DFT results

When rutile SnO2 (biaxial ε_∥ = +1.5%, (110) plane) is calculated with r²SCAN, the lowest optical phonon at the zone centre (negative if imaginary) is 133.8 cm⁻¹.

When ZnSe (+2% axial strain in the [111] direction) is calculated with GGA-PBEsol, the volume is 22.6 Å³ per atom. When unstrained ZnSe (F-43m) is measured, the volume is 22.55 Å³/atom (diffraction).